DFT results

Hf2Zr2C3P in #166 was studied in PET-MAD-S 1.6 (machine-learned potential), where its mean atomic volume equals 14.1 Å^3/atom.

hcp osmium (+2.25% biaxial strain in the (0001) plane) was studied in DFT-LDA, where its mean atomic volume equals 14.0 Å^3/atom. Measurements on unstrained Os (P63/mmc) find a volume of 13.99 Å³/atom (diffraction).